Calculated properties

crystal  symmetry  case  functional  remark  highest Γ-point phonon frequency [1/cm]  experiment
Ba-Sr-Bi compound BaSrBi10  No. 12  +6.75% shear strain between [010] and [100]  GGA-PBEsol  without LO-TO splitting  121  -
Sr2CN2ClBr  Cm  -  HSE  without LO-TO splitting  2052  -
Ge3N2O3  No. 63  -  MACE-MPA-0 (machine-learned potential)  without LO-TO splitting  741  -
HfTi2S6  P-31m  -  rVV10  without LO-TO splitting  332  -
C40 VSi2  -  +1% biaxial strain in the (11-20) plane  HSE  without LO-TO splitting  434  -
SiSn  No. 156  -  PET-OMat-S (machine-learned potential)  without LO-TO splitting  336  -
PtCu3  Pm-3m  -  BLYP  without LO-TO splitting  211  -
L12 VCo3  -  -  WC  without LO-TO splitting  274  -
marcasite-type FeSe2  Pnnm  at 2 GPa  r²SCAN  without LO-TO splitting  326  -
MoSi2-type Ti2Pd  No. 139  -  MACE-MPA-0 (machine-learned potential)  without LO-TO splitting  322  -
Be2SSe  No. 115  at 3 GPa  r²SCAN  without LO-TO splitting  651  -
C15 TaV2  -  -1% uniaxial strain along [110]  HSE  without LO-TO splitting  323  -
Y3AgO6 (yttrium silver oxide)  No. 10  -  MACE-MPA-0 (machine-learned potential)  without LO-TO splitting  614  -
Ti-Ag-Al compound Ti2AgAl3  No. 65  -  EAM (force field)  doubtful: it relaxed to a cell whose proportions differ from the given one's by over 8%; without LO-TO splitting  276  -
Cd2Zn3SSe4  R3m  -  MACE-MPA-0 (machine-learned potential)  without LO-TO splitting  293  -
Ga2SbSe  No. 123  -  HSE  without LO-TO splitting  166  -
PbSi3CGe3  R3m  -  MACE-MPA-0 (machine-learned potential)  without LO-TO splitting  551  -
Y2CuAgSn  Amm2  at 6 GPa  PET-OMAD-S (machine-learned potential)  without LO-TO splitting  220  -
LiAgTa2Se6 (lithium silver tantalum selenide)  No. 146  -  r²SCAN  without LO-TO splitting  281  -
Y-Co-Al compound YCoAl5  No. 123  +2% uniaxial strain along [100]  r²SCAN  without LO-TO splitting  399  -
Cu2HgSiS4  No. 7  +4.5% shear strain between [001] and [010]  HSE  without LO-TO splitting  525  -
KClF2  R-3m  -  r²SCAN  without LO-TO splitting  461  -
Ag-Co-Sn compound Ag2CoSn  No. 194  -  r²SCAN  doubtful; without LO-TO splitting  200  -
Co2AgGa2  P-3m1  -  r²SCAN  without LO-TO splitting  281  -
Zn4InGaO7  P63/mmc  -1.2% biaxial strain in the (11-20) plane  r²SCAN  without LO-TO splitting  653  -
B1 MgSe  -  -3% uniaxial strain along [111]  HSE  without LO-TO splitting  192  -
SiSSe  No. 12  at 2 GPa  LDA  doubtful: it relaxed to a cell whose proportions differ from the given one's by over 8%; without LO-TO splitting  577  -
Hg2GeSiAs4  I-4  +1% uniaxial strain along [001]  GGA-PBEsol  without LO-TO splitting  359  -
Co-Ni-Cu-Al compound CoNiCuAl2  No. 156  +3% shear strain between [0001] and [1-100]  PET-OMat-S (machine-learned potential)  without LO-TO splitting  396  -
cinnabar-phase CdTe  -  -  Stillinger-Weber (force field)  without LO-TO splitting  173  CdTe (F-43m): highest zone-centre phonon = 141 cm⁻¹ (Raman scattering)
ilmenite-type MnNiO3  -  -2% biaxial strain in the (0001) plane  HSE  without LO-TO splitting  721  -
Co4Si  I4/m  -1.5% uniaxial strain along [001]  GGA-PBEsol  without LO-TO splitting  332  -